Simulation summary

At the r2SCAN+rVV10 level, rhombohedral MgGa2Te2S2 in No. 166 shows a calculated lowest direct bandgap of 2.28 eV.
According to HSE06, NaAcPo2 in I41/amd has a magnetic moment per atom of 0.00 μB/atom.
According to r2SCAN, rhombohedral NaLuO2 in No. 166 has a highest zone-centre vibrational wavenumber excluding the longitudinal-optical (LO) shift of 510 cm-1, a position of the strongest Raman peak of 391 cm-1, a Raman scattering efficiency of the strongest peak above 50 cm⁻¹ of 51.9 10⁻⁹ per cm and steradian, a total Raman dS/dΩ (non-LO modes with ω > 50 cm⁻¹) of 58.7 10⁻⁹ per cm and steradian and an integrated intensity of the strongest Raman peak relative to the total above 50 cm⁻¹ (LO modes excluded) of 88 %.
At the r2SCAN level, La3Y2Si3 in P63/mcm shows a largest local moment of 0.20 Bohr magnetons, a magnetisation μ0M of 0.12 T, an absolute value of the spin polarization at EF of 17 % and an energy of the lowest non-ferromagnetic order relative to the ferromagnetic state of 16 meV per magnetic atom.
According to r2SCAN, CdCN2 in R-3m has an ε∞ of 4.16.
At the the learned potential PET-MAD, at its own relaxed structure and not DFT's level, tetragonal Zr2TiTa2Sb in No. 123 shows an equilibrium volume predicted by a machine-learned interatomic potential of 20.15 A^3/atom, a formation energy from a machine learning potential at its own optimized geometries of -0.159 eV atom⁻¹ and a MLIP energy above competing phases (MLIP-relaxed structures) of 225 meV atom⁻¹.
At the r2SCAN level, cubic Li3TbTl4 in No. 229 shows a V/N of 23.2 A^3/atom.
At the r2SCAN level, BaCd2P2 in P-3m1 shows an average electron effective mass of 0.19 m₀.
At the r2SCAN level, Sr2(PF6)2ClF in C2 shows a magnetic moment per atom of 0.00 μB/atom.
According to derived from G0W0 from r2SCAN (with r2SCAN's spin-orbit coupling added), AuSiSb in R3m has a calculated absolute offset from 0.95 eV of the G₀W₀ energy gap Eg including spin-orbit interaction of 0.06 eV.
At the r2SCAN+rVV10 level, hexagonal ThRh3Ga2 in No. 191 shows a volumetric mass density of 11.09 g cm⁻³, a signed distance to the hull of all other phases (positive above) of 1 meV atom⁻¹, a cohesive energy per atom of 5.86 eV atom⁻¹ and a DOS at the Fermi level of 0.30 per eV per atom.
According to r2SCAN+rVV10, cubic BiRhSe in No. 198 has an ε(0) of 34.8.
At the r2SCAN level, hexagonal MnPdGe in No. 189 shows a V/N of 15.4 A^3/atom. In the lab, MnPdGe (P-62m) shows a volume of 15.17 Å³/atom (diffraction).
According to r2SCAN, hexagonal Ti2AlO in No. 194 has a formation energy of -1.60 eV atom⁻¹.
At the r2SCAN+rVV10 level, rhombohedral In2Te3 in No. 167 shows a V/N of 32.2 A^3/atom. Experimentally, In2Te3 (F-43m) has a volume of 35.18 Å³/atom (diffraction).
At the PET-OMAD, Reuss's bound at 300 K (on a structure that the potential relaxed and DFT didn't) level, monoclinic PdP2 in No. 15 shows a MLIP-predicted bulk modulus (Reuss average) at 300 K of 101 GPa.
At the r2SCAN level, orthorhombic LaCu3SbS2 in No. 40 shows a volumetric mass density of 6.04 g cm⁻³, a signed distance to the hull of all other phases (positive above) of 235 meV atom⁻¹, a cohesive energy per atom of 4.17 eV atom⁻¹ and a DOS at the Fermi level of 0.13 per eV per atom.
According to vdW-DF3-opt2, ZrO2 in P42/nmc has a V/N of 11.3 A^3/atom. As measured, it has a volume of 11.13 Å³/atom (diffraction).
According to PBEsol, h-ZrRuAs has a volumetric mass density of 9.21 g cm⁻³ and a DOS at the Fermi level of 0.79 per eV per atom.
At the DD-r2SCANH with spin-orbit coupling level, orthorhombic TeO2 in No. 43 shows an Eg^dir − Eg (DD-r2SCANH) of 0.67 eV.
At the r2SCAN+rVV10 level, orthorhombic BaBiN in No. 59 shows a highest zone-centre vibrational wavenumber excluding the longitudinal-optical (LO) shift of 399 cm-1.
According to r2SCAN+rVV10, rhombohedral RbGeBr3 in No. 148 has a magnetic moment per atom of 0.00 μB/atom.
At the HSE06 level, tetragonal LiSc(SO4)2 in No. 81 shows a calculated energy band gap of 6.49 eV.
According to a learned potential, at 300 K with vibrations, on a structure that the potential relaxed and DFT didn't, tetragonal Cu4AsP in No. 123 has a vibrationally corrected equilibrium volume at 300 K (machine learning interatomic potential) of 14.59 A^3/atom.